compound  symmetry  case  experimental value  theory  result
hexagonal diamond Si  -  [1-100] axis strained uniaxially by -1%  -  SCC-DFTB (tight binding)  lowest zone-centre optic mode frequency (negative when imaginary) 124.6 1/cm
Ga6AlAs6Sb  #8  -  -  DFT (PBEsol)  average volume per atom 23.8 Å³ per atom
Bi3SbTe6  -  2D sheet, +0.8% equibiaxial in-plane strain  -  MS2  energy difference ΔE with respect to the unstrained lattice 0.871 meV atom⁻¹; average in-plane stress (tensile positive) 0.576 N/m
BaCa2S3  #164  -  -  WC  harmonic average of the effective mass of holes over crystal directions 0.483 m₀
ZrV3N4  #221  constrained to the Hf3ZrN4 lattice  -  MACE-MPA-0 (machine-learned potential)  longitudinal wave velocity of the polycrystalline aggregate 5.388 km s⁻¹; polycrystalline transverse sound velocity 2.876 km s⁻¹; θD from elastic constants 420.2 K
La2AlLuO6  #6  biaxially strained by +0.8% in the (001) plane  -  DFT (PBE)  CBM effective mass 0.53 m₀
Sr2SiN2Cl2  #12  -  -  r2SCAN+rVV10  formation energy -1.66 eV/atom
RhCuAl2  #99  biaxially strained by +2% in the (001) plane  -  DFT (PBE)  N(E) within ~0.2 eV of EF 0.460 states/eV per atom; average Fermi velocity 4.833 10⁵ m/s; energy difference ΔE with respect to the unstrained lattice 6.439 meV atom⁻¹
FeCl2  #12  constrained to the MnCl2 lattice  unstrained FeCl2 (R-3m): saturation moment per atom = 1.467 μB (single crystal, in a saturating field, 4.2 K, saturation magnetisation above the metamagnetic transition)  rVV10  total magnetic moment per atom 0.00 μ_B/atom
TiCo2Al  #123  uniaxial [001] strain of -4.5%, laterally clamped  unstrained TiCo2Al (Fm-3m): ordered moment = 0.35 μB (for Co)  DFT (LDA)  N(E) within ~0.2 eV of EF 0.817 states/eV per atom; average Fermi velocity 2.748 10⁵ m/s; largest on-site spin moment 0.000 μ_B; energy difference ΔE with respect to the unstrained lattice 25.05 meV atom⁻¹; uniaxial tensile stress (negative in compression) -15.90 GPa
In2AlP2As  #156  -  -  MACE-MPA-0 (machine-learned potential)  bulk modulus B 72 GPa
GaAl2B3P6  #156  -  -  DFT (r2SCAN)  harmonic average of the effective mass of holes over crystal directions 0.369 m₀